DFT-r2SCAN predicts that intermetallic Mg<sub>2</sub>CoZn<sub>3</sub> (R-3m) (+2.4% shear deformation between [11-20] and [1-100]) has a DOS near E<sub>F</sub> (about ±0.2 eV) of 0.482 states/eV per atom, an E<sub>strained</sub> − E<sub>unstrained</sub> of 1.558 meV/atom and a shear stress τ of 1.384 GPa.
MS1 gives the tantalum vanadium selenide TaVSe<sub>4</sub> (P2/m) a DOS near E<sub>F</sub> (about ±0.2 eV) of 0.312 states/eV per atom, a spin polarisation near the Fermi level of 23.78 % and a maximum atom-resolved spin moment of 1.674 μ_B.
DFT-HSE06 predicts that SrRu2SiP (I4mm) has a DOS near E<sub>F</sub> (about ±0.2 eV) of 0.348 states/eV per atom.
v2-sregTM gives Hf<sub>4</sub>C<sub>2</sub>AsSe (P-6m2) (biaxially strained by -0.75% in the (0001) plane) a DOS near E<sub>F</sub> (about ±0.2 eV) of 0.311 states/eV per atom.
DFT-PBEsol gives W5RuNi2 (P-4m2) a DOS near E<sub>F</sub> (about ±0.2 eV) of 0.812 states/eV per atom.
DFT-r2SCAN gives intermetallic PdRu<sub>6</sub> (R-3m) a DOS near E<sub>F</sub> (about ±0.2 eV) of 1.102 states/eV per atom.
SG4 predicts that intermetallic MgTaBi (P4/nmm) has a DOS near E<sub>F</sub> (about ±0.2 eV) of 0.779 states/eV per atom.
LAK gives B2 PdIn (biaxially strained by -3% in the (111) plane) a DOS near E<sub>F</sub> (about ±0.2 eV) of 0.317 states/eV per atom, a ⟨v<sub>F</sub>⟩ of 11.24 10⁵ m/s, an E<sub>strained</sub> − E<sub>unstrained</sub> of 19.78 meV/atom and a ⟨σ<sub>∥</sub>⟩ (tension positive) of -5.407 GPa.
vdW-DF-cx gives KOsOBr<sub>4</sub> (C2/m) a DOS near E<sub>F</sub> (about ±0.2 eV) of 0.905 states/eV per atom.
As measured, unstrained Mn3N2 (I4/mmm) has an ordered moment of 3.4 μB (for Mn, 11 K, neutron powder diffraction). DFT-PBEsol predicts that Mn<sub>3</sub>N<sub>2</sub> (manganese(II) nitride) (I4/mmm) (+3% strain along the [001] axis, no transverse cell relaxation) (remark: not the ground state) has a DOS near E<sub>F</sub> (about ±0.2 eV) of 0.643 states/eV per atom, a spin polarisation near the Fermi level of -53.39 %, a maximum atom-resolved spin moment of 2.825 μ_B and a uniaxial stress σ (positive in tension) of 12.81 GPa.
DFT-r2SCAN gives intermetallic Mo<sub>5</sub>Ag<sub>3</sub>Ni<sub>2</sub> (Cm) (pressure: 10 GPa) a DOS near E<sub>F</sub> (about ±0.2 eV) of 0.669 states/eV per atom.
DFT-HSE06 gives intermetallic Ti<sub>2</sub>Co<sub>3</sub>Al<sub>3</sub> (P4mm) a DOS near E<sub>F</sub> (about ±0.2 eV) of 0.340 states/eV per atom.
DFT-r2SCAN predicts that Pt<sub>2</sub>Cd<sub>2</sub>SeTe<sub>3</sub> (I4/mmm) has a DOS near E<sub>F</sub> (about ±0.2 eV) of 0.410 states/eV per atom.
DFT-PBEsol gives Lu3Bi3Al2N (Fmm2) a DOS near E<sub>F</sub> (about ±0.2 eV) of 0.372 states/eV per atom.
rev-vdW-DF2 gives WOI<sub>3</sub> (C2/m) a DOS near E<sub>F</sub> (about ±0.2 eV) of 0.809 states/eV per atom.
DFT-PBEsol predicts that intermetallic PtRh<sub>3</sub>Al (Imm2) has a DOS near E<sub>F</sub> (about ±0.2 eV) of 0.961 states/eV per atom, a G<sub>VRH</sub> of 98.94 GPa, a modulus of elasticity (Hill average) of 262.6 GPa, a Poisson's ratio (Voigt–Reuss–Hill average) of 0.327, a speed of sound (longitudinal, polycrystalline) of 5.497 km s⁻¹ and a polycrystalline transverse sound velocity of 2.786 km s⁻¹.